First-principles data

PBE+D3(BJ) predicts that SbSeI (Pnma) (+2.4% equibiaxial strain in (100)) has an a-axis lattice constant of 8.466 angstrom, a unit-cell edge length b of 4.206 angstrom, a unit-cell edge length c of 10.65 angstrom, a theoretical density of 5.738 g/cm3, an average distance from each atom to its closest neighbor of 2.821 angstrom and a shortest Sb–neighbor distance in the first coordination shell of 2.649 angstrom. Experimentally, SbSeI (Pnma) has a = 8.708, b = 4.131, c = 10.422 Å (on the paper's own axes). Experimentally, unstrained SbSeI (Pnma) has a density of 5.8 g/cm³ (single crystal).

DFT-r2SCAN gives B82 Ni2In (remark: doubtful) a DOS within ~0.2 eV of EF of 0.579 states/eV per atom.

r²SCAN+rVV10 gives BaCaHf2O6 (I-42m) (lattice parameters set to SrCaHf2O6 values) a computed lowest direct bandgap of 4.787 eV.

DFT-r2SCAN gives AgCu2Sb (F-43m) a DOS within ~0.2 eV of EF of 0.282 states/eV per atom and an avg. Fermi velocity vF of 6.490 10⁵ m/s.

DFT-PBE predicts that Li2TaNbO6 (R-3) has a harmonic mean of the directional hole effective masses of 1.852 m_0.

GFN1-xTB (tight binding) gives In4PAs3 (Cmm2) (+1.2% equibiaxial strain in (100)) a softest optical mode frequency at q = 0 (negative if unstable) of 25.27 cm⁻¹.

MACE-MPA-0 (machine-learned potential) gives Ni2PAs (Amm2) (Amm2 chemical order, 50% hetero-pairs) a formation enthalpy of -0.3 eV atom⁻¹.

MACE-MPA-0 (machine-learned potential) gives AuCr2CoO4 (C2/m) a Hill-averaged shear modulus GH of 43.54 GPa and a VRH Young's modulus of 118.3 GPa.

DFT-PBE predicts that ScAl4BN6 (P3m1) has a harmonic mean of the directional hole effective masses of 1.110 m_0.

DFT-PBEsol gives Sc6GaN7 (Immm) (-1% biaxial strain in the (100) plane) an a-axis lattice constant of 3.158 angstrom, a unit-cell edge length b of 4.422 angstrom, a unit-cell edge length c of 21.67 angstrom, a theoretical density of 4.803 g/cm3, an average distance from each atom to its closest neighbor of 2.196 angstrom and a shortest N–neighbor distance in the first coordination shell of 2.170 angstrom.

PBE+D3 predicts that LiH2OCl (Cmcm) (+1.5% equibiaxial strain in (100)) (remark: doubtful) has a harmonic mean of the directional hole effective masses of 1.797 m_0.

DFT-PBEsol gives Zn2Ta2O7 (Fd-3m) (on the lattice of Cd2Ta2O7) an average distance from each atom to its closest neighbor of 2.049 angstrom and an average distance from the Zn site to its 2 nearest neighbors of 2.247 angstrom.